DFT results

We ran DFT (r2SCAN) on CaMgScAg₃ [#139] and found that its volume is 21.1 Å³ per atom.

When MgHgO₂ [#166] is calculated with DFT-LDA, the volume is 12.8 Å³ per atom.

We ran DFT-LDA on cubic NaTaO₃ [#221] and found that its volume is 12.1 Å³ per atom. In the lab, it shows a volume of 12.15 Å³/atom (diffraction).

We ran hybrid DFT (HSE06) on MnCuP₄ [#10] and found that its volume is 13.5 Å³ per atom.

When B2 NiAl [Pm-3m] is calculated with HSE03, the volume is 11.8 Å³ per atom. Experimentally, it has a volume of 11.96 Å³/atom (diffraction).

We ran LAK on YScAlN3 [P3m1] (-1% uniaxial strain along [0001]) and found that its volume is 11.6 Å³ per atom.

We ran DFT (PBEsol) on Ti2AgNiAl2 [P-6m2] and found that its volume is 14.9 Å³ per atom.

When MgCd₂O₃ [#164] (-1.5% (0001) biaxial strain) is calculated with DFT (r2SCAN), the volume is 11.7 Å³ per atom.

We ran r2SCAN+rVV10 on PdSe2 [P21/c] (+2% biaxial strain in the (001) plane) and found that its volume is 22.3 Å³ per atom. In the lab, unstrained PdSe2 (Pbca) shows a volume of 21.20 Å³/atom (diffraction).

When Al₃AsSb₂ [#156] (-2.4% (0001) biaxial strain) is calculated with DFT-LDA, the volume is 25.4 Å³ per atom.

We ran DFT (r2SCAN) on NbRhBi [#216] and found that its volume is 20.9 Å³ per atom.

When TiMn₂Ga [#225] (-1.2% (001) biaxial strain) is calculated with DFT (r2SCAN) (remark: doubtful), the volume is 14.1 Å³ per atom.

We ran DFT (r2SCAN) on Ga3PSb2 [I-4m2] and found that its volume is 25.8 Å³ per atom.

When RbKI₂O₆ [#6] is calculated with DFT (PBEsol), the volume is 17.5 Å³ per atom.

We ran hybrid DFT (HSE06) on LiY₂O₃H [#71] and found that its volume is 10.3 Å³ per atom.

We ran AM05 on TlSe-type KInS2 [I4/mcm] and found that its volume is 25.8 Å³ per atom. In the lab, KInS2 (C2/c) shows a volume of 27.91 Å³/atom (diffraction).

We ran DFT-LDA on CdZn₇S₄Se₄ [#156] and found that its volume is 20.9 Å³ per atom.

When cubic perovskite CsMgCl3 [Pm-3m] is calculated with DFT (r2SCAN), the volume is 26.0 Å³ per atom.

When Ag₂Zn₃ [#166] is calculated with DFT (PBEsol), the volume is 14.9 Å³ per atom.

When Sr2MnSeO6 [I4/m] is calculated with DFT (r2SCAN) (remark: not the ground state), the volume is 11.8 Å³ per atom.

When Mg₂HgZn₂Te₅ [#160] is calculated with PET-OMat-S (machine-learned potential), the volume is 32.9 Å³ per atom.

We ran DFT (PBEsol) on La6AlInC2 [Fm-3m] and found that its volume is 27.3 Å³ per atom.

When TaMoCo₆ [#187] is calculated with DFT (PBEsol), the volume is 11.3 Å³ per atom.

When LuAlBr4Cl2 [C2] is calculated with rVV10, the volume is 28.6 Å³ per atom.

We ran PET-OMAD-S (machine-learned potential) on chalcopyrite MgSnAs₂ and found that its volume is 27.6 Å³ per atom.

When LaRuRh₂B [#123] is calculated with OFR2, the volume is 15.2 Å³ per atom.

When Cs₂BaSrBi₂ [#115] is calculated with optB88-vdW, the volume is 53.8 Å³ per atom.

When La₂PtPdP₂ [#187] (+1% (0001) biaxial strain) is calculated with SOGGA, the volume is 20.4 Å³ per atom.

When W₂Al₂S₅O₃ [#1] is calculated with PET-OMAD-S (machine-learned potential), the volume is 15.5 Å³ per atom.

When Sn₄S₇Se [#160] (pressure: 6 GPa) is calculated with DFT (r2SCAN), the volume is 21.6 Å³ per atom.

When Zr3InB4 [Pmmm] is calculated with DFT-LDA, the volume is 12.6 Å³ per atom.

We ran hybrid DFT (HSE06) on Li₂SrI₄ [#12] and found that its volume is 40.1 Å³ per atom.